matlockite PbFCl (P4/nmm): theory against experiment

Lattice constant a: calculated: DFT (LDA) 4.015 Å | expt.: 4.1 Å (matlockite, single crystal, X-ray rotation and Laue); 4.106 Å (matlockite, 299 K, X-ray diffraction); 4.11 Å; 4.106 Å (matlockite)
Volume: calculated: revPBE+D3(BJ) 20.87 Å³/atom; DFT (LDA) 18.98 Å³/atom; SevenNet-l3i5 (machine-learned potential) 21.12 Å³/atom; SevenNet-0 (machine-learned potential) 21.07 Å³/atom; DFT-PBE 20.99 Å³/atom | expt.: 20.32 Å³/atom (diffraction); 20.40 Å³/atom (diffraction); 20.31 Å³/atom (diffraction)
Lattice constant c: calculated: DFT (LDA) 7.066 Å | expt.: 7.23 Å (matlockite); 7.21 Å (matlockite); 7.226 Å (diffraction); 7.246 Å